[PET-OMAD-S (machine-learned potential)] N2 Sc1 Y1 (space group P-3m1): elastic constant C44 = 142.1 GPa, Poisson's ratio (Hill average) = 0.194, longitudinal speed of sound in a polycrystal = 8.281 km/s, transverse speed of sound in a polycrystal = 5.103 km/s, elastic Debye temperature = 718.6 K
[PBEsol] ordered In0.5Ga0.25Al0.25Sb (space group I-4): elastic constant C44 = 32.30 GPa, highest zone-centre vibration of the computed cell = 306.1 cm⁻¹, Poisson's ratio (Hill average) = 0.276, Vickers hardness (empirical estimate) = 3.792 GPa, longitudinal speed of sound in a polycrystal = 3.892 km/s, transverse speed of sound in a polycrystal = 2.167 km/s
[PET-MAD-S 1.6 (machine-learned potential)] Mg1 Sc1 Ta1 (space group P3m1): elastic constant C44 = 19.65 GPa, Poisson's ratio (Hill average) = 0.375, longitudinal speed of sound in a polycrystal = 3.859 km/s, transverse speed of sound in a polycrystal = 1.726 km/s, elastic Debye temperature = 210.2 K
[MACE-MPA-0 (machine-learned potential)] As3 Y2 Zr1 (space group I4/mmm): elastic constant C44 = 46.18 GPa, Poisson's ratio (Hill average) = 0.226, longitudinal speed of sound in a polycrystal = 5.311 km/s, transverse speed of sound in a polycrystal = 3.162 km/s, elastic Debye temperature = 365.9 K
[PET-OMat-S (machine-learned potential)] Al1 As1 P2 Sb2 (space group P-3m1): elastic constant C44 = 55.25 GPa, Poisson's ratio (Hill average) = 0.289, longitudinal speed of sound in a polycrystal = 5.050 km/s, transverse speed of sound in a polycrystal = 2.749 km/s, elastic Debye temperature = 330.3 K
[MACE-MPA-0 (machine-learned potential)] Ca2 H4 Pd1 (space group I4/mmm): elastic constant C44 = 17.61 GPa, Poisson's ratio (Hill average) = 0.261, longitudinal speed of sound in a polycrystal = 4.702 km/s, transverse speed of sound in a polycrystal = 2.675 km/s, elastic Debye temperature = 379.5 K
[PET-OMat-S (machine-learned potential)] In1 Mg2 Nb1 (space group P4/mmm): elastic constant C44 = 71.13 GPa, Poisson's ratio (Hill average) = 0.198, longitudinal speed of sound in a polycrystal = 5.363 km/s, transverse speed of sound in a polycrystal = 3.290 km/s, elastic Debye temperature = 400.2 K
[LDA] Ca2MgNAs (space group P4/mmm): elastic constant C44 = 68.08 GPa, Poisson's ratio (Hill average) = 0.175, longitudinal speed of sound in a polycrystal = 6.899 km/s, transverse speed of sound in a polycrystal = 4.328 km/s, elastic Debye temperature = 537.8 K
[SevenNet-l3i5 (machine-learned potential)] Be1 Ca1 O4 Zn2 (space group I-42m): elastic constant C44 = 75.36 GPa, Poisson's ratio (Hill average) = 0.337, longitudinal speed of sound in a polycrystal = 5.558 km/s, transverse speed of sound in a polycrystal = 2.759 km/s, elastic Debye temperature = 411.1 K
[SevenNet-0 (machine-learned potential)] Hf3NbN3 (space group R3m): elastic constant C44 = 54.03 GPa, Poisson's ratio (Hill average) = 0.381, longitudinal speed of sound in a polycrystal = 4.745 km/s, transverse speed of sound in a polycrystal = 2.080 km/s, elastic Debye temperature = 295.8 K
[PET-OMAD-S (machine-learned potential)] Ge1 Ir1 (space group P63/mmc): elastic constant C44 = 118.0 GPa, Poisson's ratio (Hill average) = 0.372, longitudinal speed of sound in a polycrystal = 4.449 km/s, transverse speed of sound in a polycrystal = 2.010 km/s, elastic Debye temperature = 268.0 K [experiment: Ge1 Ir1 (orthorhombic MnP-type, Pnma): Debye temperature = 158 K (ceramic, calorimetric, low-temperature specific heat fit below 6 K)]
[SevenNet-l3i5 (machine-learned potential)] H1 K1 Rb2 Te1 (space group P4/mmm): elastic constant C44 = 12.72 GPa, Poisson's ratio (Hill average) = 0.286, longitudinal speed of sound in a polycrystal = 3.380 km/s, transverse speed of sound in a polycrystal = 1.849 km/s, elastic Debye temperature = 185.9 K
[SevenNet-0 (machine-learned potential)] Cu6 Nb1 Ti1 (space group P4/mmm): elastic constant C44 = 52.15 GPa, Poisson's ratio (Hill average) = 0.412, longitudinal speed of sound in a polycrystal = 4.784 km/s, transverse speed of sound in a polycrystal = 1.850 km/s, elastic Debye temperature = 263.3 K
[HSE06] AgCuZnGeTe4 (space group I-4): elastic constant C44 = 27.96 GPa, Poisson's ratio (Hill average) = 0.308, longitudinal speed of sound in a polycrystal = 3.587 km/s, transverse speed of sound in a polycrystal = 1.887 km/s, elastic Debye temperature = 204.2 K
[PET-OMAD-S (machine-learned potential)] β-tellurium trioxide, at 6 GPa: elastic constant C44 = 147.8 GPa, Poisson's ratio (Hill average) = 0.207, longitudinal speed of sound in a polycrystal = 6.202 km/s, transverse speed of sound in a polycrystal = 3.769 km/s, elastic Debye temperature = 549.0 K
[PBEsol] Cd1 In1 Pd1 Ru1 (space group F-43m): elastic constant C44 = 94.45 GPa, Poisson's ratio (Hill average) = 0.326, longitudinal speed of sound in a polycrystal = 4.707 km/s, transverse speed of sound in a polycrystal = 2.389 km/s, elastic Debye temperature = 314.2 K
[MACE-MPA-0 (machine-learned potential)] CdZn2In2O6 (space group R3m): elastic constant C44 = 35.01 GPa, Poisson's ratio (Hill average) = 0.363, longitudinal speed of sound in a polycrystal = 5.334 km/s, transverse speed of sound in a polycrystal = 2.475 km/s, elastic Debye temperature = 344.1 K
[PET-OMat-S (machine-learned potential)] Ba1 Ir2 Sb2 (space group I4/mmm): elastic constant C44 = 22.89 GPa, Poisson's ratio (Hill average) = 0.331, longitudinal speed of sound in a polycrystal = 2.997 km/s, transverse speed of sound in a polycrystal = 1.508 km/s, elastic Debye temperature = 170.6 K
[PET-OMat-S (machine-learned potential)] Zn4SSeTe2 (space group R3m): elastic constant C44 = 21.36 GPa, Poisson's ratio (Hill average) = 0.289, longitudinal speed of sound in a polycrystal = 4.027 km/s, transverse speed of sound in a polycrystal = 2.193 km/s, elastic Debye temperature = 247.0 K
[PET-OMAD-S (machine-learned potential)] CaTaGe (space group P4/nmm): elastic constant C44 = 41.65 GPa, Poisson's ratio (Hill average) = 0.276
[MACE-MPA-0 (machine-learned potential)] Ag1 Cd2 Ga1 S4 (space group I-42m): elastic constant C44 = 25.18 GPa, Poisson's ratio (Hill average) = 0.355, longitudinal speed of sound in a polycrystal = 4.050 km/s, transverse speed of sound in a polycrystal = 1.918 km/s, elastic Debye temperature = 221.9 K
[PET-OMat-S (machine-learned potential)] Pd1 Pt1 Zr4 (space group P4/mmm): elastic constant C44 = 55.58 GPa, Poisson's ratio (Hill average) = 0.341, longitudinal speed of sound in a polycrystal = 4.492 km/s, transverse speed of sound in a polycrystal = 2.209 km/s, elastic Debye temperature = 271.6 K
[PET-MAD-S 1.6 (machine-learned potential)] chalcopyrite AgTlSe2 (space group I-42d): elastic constant C44 = 17.56 GPa, Poisson's ratio (Hill average) = 0.390, longitudinal speed of sound in a polycrystal = 3.031 km/s, transverse speed of sound in a polycrystal = 1.289 km/s, elastic Debye temperature = 141.1 K
[MACE-MPA-0 (machine-learned potential)] Ge5C3 (space group R3m): elastic constant C44 = 12.79 GPa, Poisson's ratio (Hill average) = 0.298